{"formula": "K2Fe8O13", "sg": "R-3m", "xc": "r2SCAN+U", "density [g/cm³]": 4.18, "energy above competing phases [meV/atom]": 27, "states at Fermi level [per eV per atom]": 0.16}
{"formula": "orthorhombic W2FePd", "sg": "Pmm2, #25", "xc": "r²SCAN", "density [g/cm³]": 15.14, "energy above competing phases [meV/atom]": 327, "cohesive energy [eV/atom]": 5.91, "states at Fermi level [per eV per atom]": 0.53}
{"formula": "monoclinic Ti2SiN4", "sg": "Pm, #6", "xc": "r²SCAN", "density [g/cm³]": 3.87, "energy above competing phases [meV/atom]": 79, "cohesive energy [eV/atom]": 6.23, "states at Fermi level [per eV per atom]": 0.17}
{"formula": "(100) monoclinic LuMnSiO5 surface", "sg": "C2/c, #15", "xc": "r²SCAN", "ionization energy [eV]": 6.04}
{"formula": "Han purple (BaCuSi2O6)", "sg": "I41/acd, #142", "lab value": "volume 13.86 Å³/atom (diffraction)", "xc": "r²SCAN", "volume [Å³/atom]": 14.0}
{"formula": "HfVO3", "sg": "Pnma", "xc": "r2SCAN+U", "bulk modulus [GPa]": 147}
{"formula": "Co2GeSi", "sg": "P21", "xc": "r²SCAN", "energy of formation [eV/atom]": -0.22}
{"formula": "Mo2SiO6", "sg": "P42/mnm", "xc": "r²SCAN", "energy of formation [eV/atom]": -2.34}
{"formula": "spinel Y2MgS4", "lab value": "Y2MgS4 (α, Yb3S4 type, Pnma): density 3.62 g/cm³ (low-temperature modification, direct density measurement)", "xc": "HSEsol", "calculated least direct gap [eV]": 2.68, "density [g/cm³]": 3.25, "energy above competing phases [meV/atom]": 31}
{"formula": "SnVO2", "sg": "P-1", "xc": "r2SCAN+U+rVV10", "volume [Å³/atom]": 15.3}
{"formula": "SrSnP2", "sg": "P212121", "xc": "r2SCAN+rVV10", "volume [Å³/atom]": 26.8}
{"formula": "CaNiSi2O6", "sg": "C2/c", "xc": "r2SCAN+U", "calculated least direct gap [eV]": 4.77}
{"formula": "tetragonal Gd2Ni2O5", "sg": "P4/mmm, #123", "xc": "a test of r2SCAN+U's magnetic order (no splitting calculated)", "remark": "not an altermagnet", "mean altermagnetic splitting in HSE06 [eV]": 0.000}
{"formula": "HfWRu", "sg": "P21/m", "xc": "r²SCAN", "energy of formation [eV/atom]": -0.52}
{"formula": "(221) monoclinic Na3Sr5Nb4V4O24 surface", "sg": "C2, #5", "xc": "r²SCAN", "surface energy [J/m2]": 1.19}
{"formula": "rhombohedral Al2MoSe4", "sg": "R-3, #148", "xc": "r2SCAN+rVV10", "energy of formation [eV/atom]": -0.80}
{"formula": "(110) monoclinic Na2Se2O7 surface", "sg": "C2/c, #15", "xc": "r²SCAN", "remark": "perhaps lowered by a distortion", "surface energy [J/m2]": 0.18}
{"formula": "triclinic Ba6Si", "sg": "P-1, #2", "xc": "r²SCAN", "largest atomic moment [μB]": 0.10, "magnetisation [T]": 0.01, "size of the spin polarisation at Fermi level [%]": 6}
{"formula": "trigonal Pb2TiO3", "sg": "P-3, #147", "xc": "r2SCAN+U+rVV10", "net moment [μB/atom]": 0.00}
{"formula": "InVI3", "sg": "Pnma", "xc": "r2SCAN+U+rVV10", "bulk modulus [GPa]": 27}
{"formula": "lithiophilite (LiMnPO4)", "xc": "PBEsol+DMFT at 600 K, paramagnetic", "largest instantaneous local moment along one axis by DMFT [μB]": 4.89, "paramagnet's largest lasting local moment along one axis by DMFT [μB]": 4.87, "gap of the paramagnet by DMFT [eV]": 5.7}
{"formula": "BiP2O6F", "sg": "P21/c", "xc": "r2SCAN+rVV10", "energy of formation [eV/atom]": -2.26}
{"formula": "Nb4VN6", "sg": "P-6c2", "xc": "PBEsol", "energy of formation [eV/atom]": -1.23}
{"formula": "cubic Cs2AgAu", "sg": "Fm-3m, #225", "xc": "HSE06", "calculated least direct gap [eV]": 0.98, "calculated band gap with spin-orbit coupling [eV]": 0.24}
{"formula": "monoclinic CrSi2O5", "sg": "C2/m, #12", "xc": "r2SCAN+U+rVV10", "bulk modulus [GPa]": 34}
{"formula": "tetragonal GaRuO4", "sg": "I41md, #109", "xc": "HSE06", "calculated least direct gap [eV]": 1.48}
{"formula": "tetragonal Sc2AlSi2", "sg": "P4/mbm, #127", "xc": "r²SCAN", "energy of formation [eV/atom]": -0.74}
{"formula": "orthorhombic Tl2WO6", "sg": "Pbcn, #60", "xc": "r2SCAN+rVV10", "net moment [μB/atom]": 0.00}
{"formula": "LaNi2Rh5B2", "sg": "Cmmm", "case": "(010) surface", "xc": "PBEsol", "surface energy [J/m2]": 2.09}
{"formula": "Fr2Te", "sg": "Fm-3m", "xc": "AFQMC on the volume (with the RPA's size correction)", "volume by AFQMC [Å³ per atom]": 60.63, "correction by AFQMC to the volume [%]": -0.2, "bulk modulus by AFQMC [GPa]": 11}
{"formula": "tetragonal MoPdAg2", "sg": "P4/nmm, #129", "xc": "r²SCAN", "density [g/cm³]": 10.81, "energy above competing phases [meV/atom]": 208, "cohesive energy [eV/atom]": 3.72, "states at Fermi level [per eV per atom]": 0.62}
{"formula": "orthorhombic NiTe2O5", "sg": "Pnma, #62", "xc": "r2SCAN+U", "shear modulus [GPa]": 27, "Young's modulus [GPa]": 70}